Simulation summary

| Crystal | Symmetry | Case | Functional | Remark | Result | measured |
|---|---|---|---|---|---|---|
| rhombohedral TiNbCSi | R3m, no. 160 | - | DFT-PBEsol | - | density of states within about 0.2 eV of the Fermi energy 0.598 states/eV per atom; mean magnitude of the group velocity on the Fermi surface 4.057 10⁵ m/s | - |
| trigonal GeSi3O8 | P3m1, no. 156 | - | DFT-PBE | - | harmonic average of the effective mass of holes over crystal directions 1.673 m0 | - |
| AuTe2I | Pmma | -2.4% uniaxial strain along [010] | PET-OMat-S (machine-learned potential) | - | E(ε) − E(0) 4.306 meV/atom; uniaxial normal stress (compression negative) -1.751 GPa | - |
| orthorhombic Ga5PAs2Sb2 | Imm2, no. 44 | - | SevenNet-l3i5 (machine-learned potential) | - | volume per atom 25.2 Å^3/atom | - |
| rhombohedral In2AlGaO6 | R3, no. 146 | +1.6% (0001) biaxial strain | DFT-PBEsol | - | E(ε) − E(0) 6.777 meV/atom; half-trace of the in-plane stress tensor (compression negative) 6.170 GPa | - |
| orthorhombic tantalum(V) oxide | Pmm2, no. 25 | biaxially strained by +3% in the (001) plane, cell otherwise fixed | DFT-PBE | - | calculated band gap Eg 1.85 eV | unstrained Ta2O5 (phase not stated): band gap 4.2 eV (300 K) |
| tetragonal GeBiGaS4 | I-4m2, no. 119 | - | PET-MAD-S 1.6 (machine-learned potential) | without LO-TO splitting | highest optical phonon frequency at Γ 259 cm^-1 | - |
| trigonal MgCdZn2S4 | P3m1, no. 156 | under uniaxial strain of +0.75% in the [11-20] direction | SevenNet-l3i5 (machine-learned potential) | - | volume per atom 22.5 Å^3/atom | - |
| monoclinic W4SSe7 | Pm, no. 6 | [010], [001] shear strain component = +1.2% | GFN1-xTB (tight binding) | - | harmonic average of the effective mass of holes over crystal directions 0.794 m0; E(ε) − E(0) 0.138 meV/atom; shear stress σs 0.199 GPa | - |
| HfPtSe3Te | - | nanosheet, in-plane εxx = εyy = +1.6% | DFT-PBEsol | doubtful | ionization energy 4.65 eV | - |
| CrTaTe4 | P2/m | - | rev-vdW-DF2 | - | total magnetic moment per atom 0.42 μ_B/atom | - |
| monoclinic Ga3AlAs4 | Cm, no. 8 | Cm ordering, 46% unlike pairs | GFN1-xTB (tight binding) | - | volume per atom 23.4 Å^3/atom | - |
| CePdBi | F-43m | - | DFT-r2SCAN | - | largest atomic spin magnetic moment 0.972 μ_B | - |
| orthorhombic ZrTi2Zn2Sn2 | Fmmm, no. 69 | -3% (010) biaxial strain | DFT-r2SCAN | doubtful: the average over energy may be far from the value at the Fermi level itself, and can even change the other way | density of states within about 0.2 eV of the Fermi energy 0.627 states/eV per atom | - |
| orthorhombic TiNbAl6 | Cmmm, no. 65 | - | DFT-r2SCAN | - | enthalpy of formation -0.46 eV atom⁻¹ | - |
| BiFeO3 | P4mm | +1.5% biaxial strain in the (001) plane | rev-vdW-DF2 | - | cell length a 3.770 angstrom; unit-cell parameter c 4.653 angstrom; density ρ 7.853 g/cm3; mean nearest-neighbor separation 2.000 angstrom; shortest bond length from Fe to its first coordination sphere 1.848 angstrom; longest Fe–neighbour distance in the first coordination sphere 1.983 angstrom | unstrained BiFeO3 (R3c): density 8.38 g/cm³ (bulk) |
| hexagonal BiNbC2 | P63mc, no. 186 | - | HSE03 | - | calculated direct band gap 1.577 eV | - |
| Hg3Bi2S2Cl8 | C2/m | - | MACE-MPA-0+D3(BJ) (machine-learned potential) | - | volume per atom 26.8 Å^3/atom | volume 26.40 Å³/atom (293 K, diffraction) |
| trigonal Mo2SSe3 | P3m1, no. 156 | +3.6% strain along [0001], no Poisson relaxation | GFN1-xTB (tight binding) | doubtful: it relaxed to a cell whose proportions differ from the given one's by over 8% | CBM effective mass 0.88 m0 | - |
| orthorhombic Cd2SnGeAs4 | Aem2, no. 39 | - | PET-OMat-S (machine-learned potential) | - | Hill shear modulus 21.86 GPa; polycrystalline Young's modulus (Hill) 56.56 GPa; highest Γ-point phonon frequency of the simulation cell 251.3 cm^-1; total energy with respect to the I-4-ordered phase 29.04 meV/atom; isotropic Poisson ratio (VRH) 0.293; longitudinal acoustic velocity (polycrystalline average) 3.768 km/s | - |
| rutile vanadium(IV) oxide | - | biaxially strained by +2% in the (001) plane, cell otherwise fixed | DFT-PBEsol | - | density of states within about 0.2 eV of the Fermi energy 0.541 states/eV per atom; spin polarization near EF 84.62 %; largest atomic spin magnetic moment 1.024 μ_B; half-trace of the in-plane stress tensor (compression negative) 9.988 GPa | - |
| monoclinic NaLiV2Se4 | P2/m, no. 10 | under uniaxial strain of +0.75% in the [001] direction | DFT-PBEsol | - | longest V–neighbour distance in the first coordination sphere 2.600 angstrom; mean transverse strain ε_trans -0.174 % | - |
| orthorhombic strontium zirconium oxide | Pnma, no. 62 | under uniaxial strain of +1.5% in the [010] direction | DFT-PBEsol | - | cell length a 5.797 angstrom; lattice parameter b 8.285 angstrom; unit-cell parameter c 5.734 angstrom; density ρ 5.471 g/cm3; mean nearest-neighbor separation 2.178 angstrom; shortest bond length from Zr to its first coordination sphere 2.088 angstrom | SrZrO3 (perovskite, Pnma): a = 4.101 Å (on the paper's own axes); unstrained SrZrO3 (Pnma): density 5.48 g/cm³ |
| trigonal InGa2AlSe4 | P3m1, no. 156 | -1% (0001) biaxial strain | DFT (LDA) | - | calculated band gap Eg 0.84 eV | - |